Computed values

Compound	Space group	Functional	Remark	Result	observed
Sr3Ir2O7	P2/c, no. 13	r²SCAN	-	gap slope with pressure -10.7 meV/GPa; calculated gap slope with log volume 1.63 eV; calculated least direct gap slope with log volume 1.36 eV; log moment slope with log volume 2.96; hydrostatic bulk modulus 152 GPa	Sr3Ir2O7 (I4/mmm): bulk modulus 157 GPa (298 K, synchrotron powder XRD in diamond anvil cell)
Bi2ScGaO6	P21/c, no. 14	r²SCAN	-	gap slope with pressure 2.8 meV/GPa; calculated gap slope with log volume -0.50 eV; calculated least direct gap slope with log volume -1.77 eV; hydrostatic bulk modulus 176 GPa	-
Tl10Hg3Cl16	I4/m	r2SCAN+rVV10	-	gap slope with pressure -167 meV/GPa; calculated gap slope with log volume 3.76 eV; calculated least direct gap slope with log volume 3.76 eV; hydrostatic bulk modulus 22.6 GPa	-
LiCSO3F3	P21/c	r2SCAN+rVV10	-	gap slope with pressure 120 meV/GPa; calculated gap slope with log volume -2.05 eV; calculated least direct gap slope with log volume -2.08 eV; hydrostatic bulk modulus 17.2 GPa	-
TmWO4Br	P-1	r²SCAN	4f levels left out	gap slope with pressure -11.8 meV/GPa; calculated gap slope with log volume 0.75 eV; calculated least direct gap slope with log volume 1.36 eV; hydrostatic bulk modulus 63.2 GPa	-
RbAuTe	Pmma, no. 51	r2SCAN+rVV10	-	gap slope with pressure -94.5 meV/GPa; calculated gap slope with log volume 1.75 eV; calculated least direct gap slope with log volume 1.75 eV; hydrostatic bulk modulus 18.6 GPa	-
Ba2CaSeO6	Fm-3m, no. 225	r²SCAN	-	gap slope with pressure 63.5 meV/GPa; calculated gap slope with log volume -7.83 eV; calculated least direct gap slope with log volume -7.83 eV; hydrostatic bulk modulus 123 GPa	-
AuSb(PO4)2	C2/m, no. 12	r²SCAN	-	gap slope with pressure -70.4 meV/GPa; calculated gap slope with log volume 1.68 eV; calculated least direct gap slope with log volume 0.02 eV; hydrostatic bulk modulus 23.9 GPa	-
Ca2MnS3	Pnma, no. 62	r²SCAN	-	gap slope with pressure -53.2 meV/GPa; calculated gap slope with log volume 2.93 eV; calculated least direct gap slope with log volume 2.85 eV; log moment slope with log volume 0.14; hydrostatic bulk modulus 55.1 GPa	-
Mg2ZnWO6	R3, no. 146	r²SCAN	-	gap slope with pressure 1.2 meV/GPa; calculated gap slope with log volume -0.18 eV; calculated least direct gap slope with log volume -0.37 eV; hydrostatic bulk modulus 149 GPa	-
BaTaAsO6	P312	r²SCAN	-	gap slope with pressure 9.9 meV/GPa; calculated gap slope with log volume -0.96 eV; calculated least direct gap slope with log volume -0.96 eV; hydrostatic bulk modulus 97.2 GPa	-
Cs2HgB9Se9	P-1, no. 2	r²SCAN	-	gap slope with pressure 9.4 meV/GPa; calculated gap slope with log volume -0.09 eV; calculated least direct gap slope with log volume -0.23 eV; hydrostatic bulk modulus 9.5 GPa	-